DFT results

Calculations on wurtzite ZnSe [P63mc] with DFT (r2SCAN) yield a lattice constant a of 3.998 Å, a lattice constant c of 6.571 Å, a density of 5.270 g/cm³, a mean distance to the nearest neighbour of 2.452 Å and a shortest distance between two atoms of 2.452 Å. Experimentally, ZnSe (P63mc) has a = 4.003, c = 6.54 Å (wurtzite) and a density of 5.266 g/cm³ (wurtzite).

Calculations on the (100) surface of MnFeNi2 [I-4m2] (3.6 Å film) with DFT (PBEsol) (remark: doubtful: it includes the strain energy of another functional's geometry) yield a surface energy of 2.65 J/m2.

Calculations on a neutral vacant O site (Va_O) (next to 1 Cr and 2 Mn) in CrMnO4 [Cmmm] (24-atom supercell) with DFT (PBEsol) yield a mean outward shift of the defect site's first shell of neighbours of 0.171 Å and a largest shift of a host atom of 0.272 Å.

With MACE-MPA-0 (machine-learned potential), we obtain for vanadium replacing Ta (site 1 of 2) in ordered Ta0.5Nb0.5C [P-6m2] (1-in-9 replacement) a substitution energy of 0.61 eV.

With MACE-MPA-0 (machine-learned potential), we obtain for the (11-20) surface plane of CdSnSb2 [R3m] (7.1 Å thin film) a surface energy of 0.31 J/m2.

With DFT (PBE), we obtain for NbRu2Al [P4/mmm] a lattice constant a of 3.113 Å, a lattice constant c of 6.104 Å, a density of 9.039 g/cm³, a mean distance to the nearest neighbour of 2.669 Å and a shortest distance between two atoms of 2.659 Å.

With HSE06@PBE, we obtain for MgCdHgS3 [P3m1] a computed widest gap near the Fermi level of 1.710 eV and a computed gap between filled and empty levels of 1.710 eV.

Calculations on YSc5N6 [Cmmm] with PET-MAD-S 1.6 (machine-learned potential) (remark: without LO-TO splitting) yield a highest zone-center phonon frequency of 592 cm-1.

Calculations on a sheet of MoW3S8 with DFT (PBE) yield an electron affinity of 4.04 eV.

With HSEsol, we obtain for the (11-20) surface of Sc2GaAlN4 [P3m1] (8.3 Å film) a computed band gap of 3.15 eV.

With DFT (PBE), we obtain for the (010) surface plane of CoWP [Pnma] (7.5 Å thin film) a surface energy of 2.50 J/m2.

Calculations on the (110) surface plane of ScPdZnAl [F-43m] (9.0 Å thin film) with PET-OMAD-S (machine-learned potential) yield a surface energy of 1.31 J/m2.

With PET-OMAD-S (machine-learned potential), we obtain for the (010) surface plane of InGaAlAs3 [Imm2] (6.2 Å thin film) a surface energy of 0.66 J/m2.

Calculations on the (010) surface of Pd3P [Pnma] (11.1 Å film) with PW91 (remark: doubtful: it includes the strain energy of another functional's geometry) yield a surface energy of 1.11 J/m2.

Calculations on ordered In0.5Ga0.5P [P3m1] with PBEsol+D3 yield a computed band gap of 0.59 eV. As measured, In0.5Ga0.5P (alloy, F-43m) has a band gap of 1.92 eV (298 K, totally disordered alloy, near 1:1 Ga:In).

With r²SCAN+rVV10, we obtain for the (101) surface plane of LaRu2P2 [I4/mmm] (7.5 Å thin film) a density of states within about 0.2 eV of the Fermi level of 0.717 states/eV per atom.

With DFT (PBEsol), we obtain for the (001) surface of rock-salt ScN [Fm-3m] (4.5 Å film) a surface energy of 1.33 J/m2.

Calculations on the (010) surface plane of ordered PbSe0.4Te0.6 [C2/m] (9.5 Å thin film) with revPBE yield an electron affinity of 3.49 eV.

With DFT (PBEsol), we obtain for the (110) surface plane of PtNiSi2 [P4mm] (9.2 Å thin film) a work function of 4.92 eV.

Calculations on S replacing Se (S_Se) in 1T-TiSe2 (1-in-18 replacement) with DFT-LDA yield a density of states within about 0.4 eV of the Fermi level of 0.334 states/eV per atom.

With DFT-LDA, we obtain for the (010) surface plane of Cd3SeTe2 [Imm2] (6.7 Å thin film) a computed smallest direct gap of 1.456 eV.

With DFT (PBEsol), we obtain for the (010) surface plane of Cd4S2SeTe [Cm] (6.4 Å thin film) a computed band gap of 1.75 eV.

Calculations on La replacing Y (La_Y) in Y2NP [R-3m] (1-in-14 replacement) with PET-OMAD-S (machine-learned potential) yield a substitution energy of 1.09 eV.

Calculations on N replacing O (N_O) (6-fold site) in A-La2O3 (+1.5% (0001) epitaxial strain, dopant fraction 1/18) with DFT (PBEsol) yield a computed widest gap near the Fermi level of 2.434 eV and a computed gap between filled and empty levels of 0.132 eV. Measurements on undoped La2O3 (P-3m1) find a band gap of 5.4 eV (single crystal, optical absorption edge).